Simulation summary

At the r2SCAN+D3(BJ) level, Zr4YO9 (P1) (at 2.5 GPa) shows a volume of 12.0 Å³/atom. At the LDA level, titania(B) (C2/m) shows a volume of 11.6 Å³/atom. As measured, TiO2 (P42/mnm) has a volume of 10.40 Å³/atom (diffraction). According to rVV10, As4Te5 (P2_1/m) has a volume of 33.6 Å³/atom. At the PET-OMAD-S (machine-learned potential) level, InZr2N (R3m) shows a volume of 17.1 Å³/atom. According to r²SCAN, MoMgSrBaO6 (F-43m) (at 10 GPa) has a volume of 12.0 Å³/atom. At the GGA-PBEsol level, ordered Ge0.25Si0.75 (P-6m2) (-3% biaxial strain in the (0001) plane) shows a volume of 19.6 Å³/atom. According to GGA-PBEsol, Ga3In4N7 (R3m) has a volume of 13.7 Å³/atom. According to GAM, PtLa4 (P2/m) has a volume of 38.2 Å³/atom. According to MACE-MPA-0+D3(BJ) (machine-learned potential), IrNaS2 (R-3m) has a volume of 17.0 Å³/atom. At the r²SCAN level, ordered MgLaAgSi1.5Ge0.5 (C2) shows a volume of 20.7 Å³/atom. According to r2SCAN+rVV10, Hf4AsSnN2 (P-6m2) has a volume of 15.8 Å³/atom. According to vdW-DF2, Ga3B2Bi5 (I-4m2) has a volume of 31.2 Å³/atom. At the r²SCAN level, ZrScN (P-6m2) (-0.75% biaxial strain in the (11-20) plane) shows a volume of 15.7 Å³/atom. At the HSE level, delta′-NbN (P63/mmc) (+1.5% uniaxial strain along [1-100]) shows a volume of 10.5 Å³/atom. In experiments on unstrained NbN (P63/mmc), the volume is 10.55 Å³/atom (diffraction). According to r²SCAN, CuGe2Sb2As (Cm) has a volume of 25.6 Å³/atom. At the EAM (force field) level, Co2Pt5Ni (I4/mmm) shows a volume of 13.4 Å³/atom.